Calculated properties

Q: What does PBE give for pyrite-type PtBi2 (Pa-3)?
A: The density of states N(E) averaged over approximately EF ± 0.4 eV is 0.363 states/eV per atom.

Task: estimate the PBEsol result for MnCuSb (I-4m2, tetragonal) (+2.25% biaxial strain in the (110) plane).
Answer: density of states N(E) averaged over approximately EF ± 0.4 eV 0.402 states/eV per atom, highest spin moment of any atom 3.765 Bohr magnetons, strain energy 4.603 meV per atom and avg. in-plane stress (+ = tension) 2.077 GPa
In the lab, unstrained MnCuSb (cubic half-Heusler, F-43m) shows an ordered moment of 3.9 μB (for Mn).

Q: What does vdW-DF-cx give for ordered HfSe₁.₄Te₀.₆ (P3m1, trigonal)?
A: The density of states N(E) averaged over approximately EF ± 0.4 eV is 0.176 states/eV per atom.

Q: What does PBEsol give for Ba₄ScSbTa₂O₁₂ (P4/mmm, tetragonal) (+2% uniaxial strain along [110])?
A: The density of states N(E) averaged over approximately EF ± 0.4 eV is 0.127 states/eV per atom, the strain energy is 4.494 meV per atom and the uniaxial stress (tension positive) is 4.903 GPa.

Q: What does LDA (VWN) give for D03 GaFe₃ (no spin)?
A: The density of states N(E) averaged over approximately EF ± 0.4 eV is 2.038 states/eV per atom.

Task: estimate the GFN1-xTB (tight binding) result for PbMo₆S₈ Chevrel phase (+3% biaxial strain in the (0001) plane).
Answer: density of states N(E) averaged over approximately EF ± 0.4 eV 0.645 states/eV per atom, strain energy 15.80 meV per atom and avg. in-plane stress (+ = tension) 3.889 GPa

Task: estimate the LDA result for Mo3ReS8 (P-6m2).
Answer: density of states N(E) averaged over approximately EF ± 0.4 eV 0.252 states/eV per atom

Task: estimate the LDA result for MoW₂NbS₈ (P3m1, trigonal) (-1.5% biaxial strain in the (0001) plane, other dimensions held).
Answer: density of states N(E) averaged over approximately EF ± 0.4 eV 0.198 states/eV per atom